First-principles data

With DFT (LDA), we obtain for HfO2 in the polar orthorhombic Pca2_1 structure with Y replacing 12.5% and Ge replacing 6.25% of the cations, charge-balanced by vacancies on 3.12% of the O sites (zero pressure, one Hf26Y4Ge2O62 SQS) (remark: not checked against measurements) a lattice parameter a of 5.175 Å, a unit-cell parameter b of 5.022 Å and a c-axis lattice parameter of 5.044 Å.
Calculations on zb-ZnO:Be with Be on 16.7% of cation sites (zero pressure, one Zn40Be8O48 SQS) with DFT (LDA) (remark: not checked against measurements) yield a lattice parameter a of 4.362 Å.
Calculations on Ge-doped polar orthorhombic (Pca2_1) Hf0.5Zr0.5O2 with Ge on 3.12% of the cation sites and uncompensated vacancies on 3.12% of the O sites (zero pressure, one Zr16Hf15GeO62 SQS) with hybrid DFT (HSE06) (remark: not checked against measurements) yield a lattice parameter a of 5.265 Å, a unit-cell parameter b of 5.041 Å and a c-axis lattice parameter of 5.084 Å.
Calculations on MgAlSi (#62) with RPBE yield a lattice parameter a of 6.6454 Å, a b-axis lattice constant of 4.0716 Å and a c-axis lattice parameter of 8.1125 Å.
With DFT (r2SCAN), we obtain for LaRh3B2 (#191) a lattice parameter a of 5.489 Å and a c-axis lattice parameter of 3.136 Å. In experiments on LaRh3B2 (P6/mmm), a = 5.484, c = 3.139 Å (hexagonal kagome-layered structure, powder X-ray diffraction refinement).
With DFT-PBEsol, we obtain for zinc and hafnium co-doped zinc blende AlN, 8.33 at.% Zn and 8.33 at.% Hf on the cation sublattice (zero pressure, one Al40Zn4Hf4N48 SQS) (remark: not checked against measurements) a lattice parameter a of 4.438 Å.
With DFT (r2SCAN), we obtain for La-substituted AlN in the layered hexagonal phase, kept flat, with La at 8.33% cation-site occupancy (ε_xx = ε_yy = +3% referred to the wurtzite phase's (0001) plane, one SQS realization, Al44La4N48) (remark: not checked against measurements) a lattice parameter a of 3.279 Å and a c-axis lattice parameter of 4.507 Å.
With DFT (LDA), we obtain for wz-AlN with a cation-site Sc concentration of 33.3% ((0001) film, +2% epitaxial strain, one Al32Sc16N48 SQS supercell) (remark: not checked against measurements) a lattice parameter a of 3.310 Å and a c-axis lattice parameter of 4.750 Å.
Calculations on Sn-doped wurtzite Zn0.67Mg0.33O with Sn on 4.17% of cation sites and charge-compensating vacancies on 4.17% of cation sites (zero pressure, one Zn28Mg16Sn2O48 SQS) with DFT (r2SCAN) (remark: not checked against measurements) yield a lattice parameter a of 3.291 Å and a c-axis lattice parameter of 5.041 Å.
With DFT (r2SCAN), we obtain for polar orthorhombic (Pca21) HfO2 with Ce on 6.25% of the cation sites ((111) film at +3% biaxial strain, one quasi-random Hf30Ce2O64 cell) (remark: not checked against measurements) a lattice parameter a of 5.345 Å, a unit-cell parameter b of 5.130 Å and a c-axis lattice parameter of 5.136 Å.
With DFT (r2SCAN), we obtain for lutetium-doped Ga0.75Sc0.25N, rocksalt phase, doping level 8.33% of cation sites (zero pressure, one Ga32Sc12Lu4N48 SQS) (remark: not checked against measurements) a lattice parameter a of 4.351 Å.
With DFT (r2SCAN), we obtain for zinc and zirconium co-doped GaN, hexagonal BN-like polymorph with planarity enforced, 4.17% and 4.17% of cation sites respectively (zero pressure, one Ga44Zn2Zr2N48 SQS) (remark: not checked against measurements) a lattice parameter a of 3.324 Å and a c-axis lattice parameter of 4.755 Å.
Calculations on wz-AlN with a cation-site Sc concentration of 41.7% ((0001) film, +3% epitaxial strain, one Al28Sc20N48 SQS supercell) with DFT-PBEsol (remark: not checked against measurements) yield a lattice parameter a of 3.418 Å and a c-axis lattice parameter of 4.535 Å.
Calculations on ZrNbP (Pnma) (axes b < a < c) with DFT (r2SCAN) yield a lattice parameter a of 6.896 Å, a b-axis lattice constant of 3.575 Å and a c-axis lattice parameter of 8.321 Å. In experiments on it, a = 6.89, b = 3.573, c = 8.358 Å (Guinier X-ray powder diffraction, on the paper's own axes).
With r2SCAN+rVV10, we obtain for the 180° domain wall on the (21-30) plane in wurtzite Al0.667Ga0.333N (IDB* inversion domain boundary, kinks every 2½ unit cells, wall step by motion of these kinks, one realization of random disorder on 216 sites) an a_single-domain of 3.126 Å and a c-axis length of the single-domain crystal of 5.049 Å.
Calculations on Sr and Ti co-doped wurtzite AlN (12.5% and 12.5% of cation sites, respectively) (zero pressure, one Al36Sr6Ti6N48 SQS) with DFT (LDA) (remark: not checked against measurements) yield a lattice parameter a of 3.217 Å and a c-axis lattice parameter of 5.074 Å.
Calculations on rutile TiO2 with 1 Mg_Ti and 1 V_O per 16-f.u. cell (most stable of the configurations tested, unstressed, monoclinic Cm, axes as in ideal rutile with a ≤ b) with DFT (LDA) (remark: not checked against measurements) yield a lattice parameter a of 4.558 Å, a b lattice parameter of 4.558 Å, a c-axis lattice constant of 2.931 Å, a unit-cell volume per formula unit (V/Z) of 30.44 Å³ and a largest deviation of α, β or γ from 90° of 0.8 °.
Calculations on wz-GaN with a cation-site La concentration of 33.3% ((0001) film, -3% epitaxial strain, one Ga32La16N48 SQS supercell) with DFT (r2SCAN) (remark: not checked against measurements) yield a lattice parameter a of 3.341 Å and a c-axis lattice parameter of 5.753 Å.
Calculations on rutile TiO2 with 1 Al for Ti and 1 F for O in 8 formula units (lowest arrangement found, (001) film at +2% biaxial strain, space group Cm, the ideal rutile cell's axes a ≤ b) with DFT (LDA) (remark: not checked against measurements) yield a lattice parameter a of 4.628 Å, a b lattice parameter of 4.628 Å, a c-axis lattice constant of 2.880 Å, a unit-cell volume per formula unit (V/Z) of 30.84 Å³ and a largest deviation of α, β or γ from 90° of 0.8 °.
Calculations on B19 WIr with DFT (r2SCAN) yield a lattice parameter a of 4.457 Å, a b-axis lattice constant of 2.7667 Å and a c-axis lattice parameter of 4.8272 Å. In experiments on it, a = 4.452, b = 2.76, c = 4.811 Å (diffraction, on the paper's own axes).
With DFT-PBEsol, we obtain for polar orthorhombic ZrO2 with Ti substituting for 12.5% of the cations ((001) film, +2% epitaxial strain, one Zr28Ti4O64 SQS supercell) (remark: not checked against measurements) a lattice parameter a of 5.346 Å, a unit-cell parameter b of 5.107 Å and a c-axis lattice parameter of 5.003 Å.
With r2SCAN+rVV10, we obtain for HfO2 in space group Pca2₁ (No. 29) ((001) thin film under 0% biaxial strain) (remark: not checked against measurements) a lattice parameter a of 5.231 Å, a unit-cell parameter b of 5.019 Å and a c-axis lattice parameter of 5.043 Å.
Calculations on L21 LuCu2In with RPBE yield a lattice parameter a of 6.6482 Å. In the lab, it shows a = 6.509 Å (MnCu2Al type).
Calculations on wurtzite ZnO with Mg on 66.7% of the cation sites ((0001) film at -2% biaxial strain, one quasi-random Mg32Zn16O48 cell) with DFT (r2SCAN) (remark: not checked against measurements) yield a lattice parameter a of 3.198 Å and a c-axis lattice parameter of 5.231 Å.
Calculations on the perovskite modification of BaZrO3 (coherently strained (001) film, biaxial ε_∥ = -2%, I4/mcm symmetry, referred to pseudocubic axes with b ≥ a) with DFT (LDA) (remark: not checked against measurements) yield a lattice parameter a of 4.063 Å, a b lattice parameter of 4.063 Å, a c-axis lattice constant of 4.211 Å, a unit-cell volume per formula unit (V/Z) of 69.51 Å³ and an avg. ∠M–X–M (X = anion linking MX₆ octahedra) of 168.4 °.
With DFT (r2SCAN), we obtain for BaCu2As2 (I4/mmm) a lattice parameter a of 4.192 Å and a c-axis lattice parameter of 11.833 Å. As measured, it has a = 4.445, c = 10.073 Å (ThCr2Si2 type, single crystal, 300 K, single-crystal X-ray diffraction).
Calculations on polar orthorhombic (Pca21) HfO2 with Er on 18.8% of the cation sites and compensating vacancies on 4.69% of the O sites (zero pressure, one Hf26Er6O61 SQS) with DFT-PBEsol (remark: not checked against measurements; the polar phase is strongly distorted) yield a lattice parameter a of 5.196 Å, a unit-cell parameter b of 5.088 Å and a c-axis lattice parameter of 5.112 Å.
With DFT-PBEsol, we obtain for zinc blende Ga0.75Sc0.25N with La on 16.7% of the cation sites (stress-free, one quasi-random Ga28Sc12La8N48 cell) (remark: not checked against measurements) a lattice parameter a of 4.742 Å.
With DFT (r2SCAN), we obtain for polar orthorhombic Hf0.5Zr0.5O2 with Si substituting for 6.25% of the cations ((001) film, -3% epitaxial strain, one Hf15Zr15Si2O64 SQS supercell) (remark: not checked against measurements) a lattice parameter a of 5.160 Å, a unit-cell parameter b of 4.883 Å and a c-axis lattice parameter of 5.157 Å.
Calculations on gadolinium-doped Al0.75Sc0.25N, rocksalt phase, doping level 2.08% of cation sites (zero pressure, one Al35Sc12GdN48 SQS) with DFT (LDA) (remark: not checked against measurements) yield a lattice parameter a of 4.163 Å.
Calculations on fluorite-type NiSi2 with RPBE yield a lattice parameter a of 5.479 Å. In experiments on it, a = 5.406 Å (diffraction).
With DFT (r2SCAN), we obtain for polar orthorhombic (Pca21) Hf0.5Zr0.5O2 with Ga on 12.5% of the cation sites and compensating vacancies on 3.12% of the O sites ((111) film, 0% epitaxial strain, one Hf14Zr14Ga4O62 SQS supercell) (remark: not checked against measurements; the polar phase is strongly distorted) a lattice parameter a of 5.264 Å, a unit-cell parameter b of 5.015 Å and a c-axis lattice parameter of 5.098 Å.